When an atomically thin sheet of BN (P$\bar{6}$m2) (1-layer) is calculated with DFT (LDA), the computed bandgap energy is 4.55 eV. In experiments on BN (P-6m2), the optical gap is 5.83 eV (film, 1 layer, UV-vis absorption).
When the (11-20) surface of RhCo (R-3m) (5.3 Å film) is calculated with DFT (PBE), the magnetic moment is 1.47 μ_B/atom.